Crystal & Space group & Case & Method & Remark & Result & experiment \\
\hline
ZnSrBaSeO$_6$ & #216 & - & PBEsol+U & - & mean atomic volume 12.1 A^3/atom & - \\
Cu$_8$Pt$_2$Rh & #12 & neutral C$_{\mathrm{i}}$ defect, 33-atom cell, from the pure elements & DFT-PBEsol & - & defect formation energy 1.79 eV & - \\
ScPt7 & Fm-3m & Ni substituting for Pt (next to 10 Pt and 2 Sc), 1 in 28 & DFT-PBEsol & - & electronic DOS in a window of about ±0.4 eV centered on the Fermi energy 0.963 states/eV per atom & - \\
ordered InSe$_{0.5}$S$_{0.5}$ & #44 & - & HISS & - & theoretical lowest direct bandgap 1.803 eV; harmonic mean of the directional hole effective masses 0.344 m_e & - \\
MnSr$_2$Te$_2$F$_2$ & #115 & Bi$_{\mathrm{Mn}}$ defect, 1 in 4 & DFT-r2SCAN & - & theoretical largest E$_g$ near the Fermi energy 1.070 eV; theoretical energy gap between occupied and unoccupied states 0.000 eV & - \\
GaZn$_3$Cu(010) & #63 & 11.5 Å film & DFT (LDA) & doubtful & electronic DOS in a window of about ±0.2 eV centered on the Fermi energy 0.320 states/eV per atom & - \\
Rb2InBiI6 & Fm-3m & - & r2SCAN-L & - & m$_e$* 0.12 m_e & - \\
ordered LaGa$_{0.5}$Al$_{3.5}$ & #99 & - & DFT-PBEsol & - & electronic DOS in a window of about ±0.4 eV centered on the Fermi energy 0.475 states/eV per atom & - \\
AgPd$_2$Sc$_2$ & #127 & Fe$_{\mathrm{Pd}}$ defect, 1 in 12 & DFT-PBEsol & - & electronic DOS in a window of about ±0.4 eV centered on the Fermi energy 0.663 states/eV per atom & - \\
AlAg$_5$ & #59 & - & r2SCAN+SOC & - & electronic DOS in a window of about ±0.4 eV centered on the Fermi energy 0.278 states/eV per atom & - \\
ordered Sc$_4$Te$_{1.5}$S$_{2.5}$Se & #1 & - & DFT-r2SCAN & - & average distance from S to its 4 nearest neighbors 2.618 Å & - \\
La2NiO4 & Cmce & - & BEEF-vdW & - & electronic DOS in a window of about ±0.4 eV centered on the Fermi energy 0.257 states/eV per atom; spin polarisation near the Fermi level -46.14 %; maximum spin magnetic moment on a single atom 0.460 μ_B & ordered moment = 1.7 μB (for Ni, roughly, by neutron diffraction) \\
InBaAs(001) & #62 & 9.5 Å film & DFT-HSE06 & - & theoretical energy band gap 0.00 eV & - \\
ordered Ga$_{0.2}$Al$_{0.8}$N(100) & #82 & 3.5 Å film & DFT-PBEsol & - & electron affinity (EA) 4.95 eV & - \\
ZnIr$_5$Mg$_2$B$_2$ & #127 & neutral B$_{\mathrm{Mg}}$ defect, 40-atom cell, from the pure elements & PET-OMat-S (machine-learned potential) & - & defect formation energy 2.94 eV & - \\
SrAgCu2Sb2 & P-3m1 & (10-10) surface, 15.2 Å film & r2SCAN+SOC & - & electronic DOS in a window of about ±0.2 eV centered on the Fermi energy 0.421 states/eV per atom & - \\
cubic antiperovskite SnSr$_3$O & - & - & HISS+SOC & - & theoretical energy gap between occupied and unoccupied states 0.170 eV & - \\
AgTeSe$_4$ & #13 & - & optPBE-vdW & doubtful: it includes the strain energy of another functional's geometry & E$_{form}$ 0.10 eV atom⁻¹ & - \\
Cs3RbCu2P2 & Pm & neutral Rb vacancy, 32-atom cell, from the pure elements & AM05 & doubtful: it includes the strain energy of another functional's geometry & defect formation energy 0.84 eV & - \\
LiAgAl2Sn2Se8 & Imm2 & - & DFT-r2SCAN & - & m$_e$* 0.18 m_e & - \\
AlAsO$_4$(100) & #4 & 8.9 Å film & HISS & doubtful: a missing or small moment may come from starting with too little spin, or none & theoretical energy band gap 0.19 eV & - \\
Cu4In3AlSe8 & P1 & Sn substituting for In (site 3 of 3), 1 in 6 & DFT-PBEsol & doubtful & ΔE$_{sub}$ 0.93 eV & - \\
Ti2NbAl9 & C2/m & Sn substituting for Al (site 2 of 5), 1 in 27 & DFT-r2SCAN & - & electronic DOS in a window of about ±0.4 eV centered on the Fermi energy 0.314 states/eV per atom & - \\
ordered MgSe$_{0.5}$Te$_{0.5}$ & #123 & Sb$_{\mathrm{Te}}$ defect, 1 in 8 & DFT-r2SCAN & - & ΔE$_{sub}$ 2.32 eV & - \\
ordered LaCuGe$_{0.5}$Sn$_{0.5}$(11$\bar{2}$0) & #187 & 8.8 Å film & DFT (LDA) & - & WF 3.78 eV & - \\
ordered Na$_2$AgP$_{0.5}$Sb$_{0.5}$ & #38 & S$_{\mathrm{Sb}}$ defect, 1 in 4 & DFT-r2SCAN & - & theoretical largest E$_g$ near the Fermi energy 0.882 eV; theoretical energy gap between occupied and unoccupied states 0.000 eV & - \\
NiCu6 & P-1 & - & PBEsol+DMFT & - & maximum dynamically screened moment of a d shell in the paramagnetic state 0.155 μ_B; largest instantaneous d-shell moment m$_{inst}$ 0.969 μ_B; quasiparticle mass enhancement factor m*/m$_b$ 1.295 & - \\
V8Ru & I4/mmm & (101) surface, 8.4 Å film & HISS & - & WF 3.78 eV & - \\
BiAgBa & #129 & - & DFT-r2SCAN & - & a 5.067 Å; length of lattice vector c 7.762 Å & - \\
Ca2RhPd3Ge4 & P-4m2 & - & DFT-PBEsol & - & bulk modulus 111 GPa & - \\
Sr2CuGa & R3m & (11-20) surface, 4.3 Å film & WC & doubtful: it includes the strain energy of another functional's geometry & surface energy 0.78 J/m^2 & - \\
HgKSe & - & slab cut parallel to the (001) plane, about 7 Å thick (on the ordered crystal's own axes) & optB88-vdW & - & E$_{vac}$ − E$_{VBM}$ 3.43 eV & - \\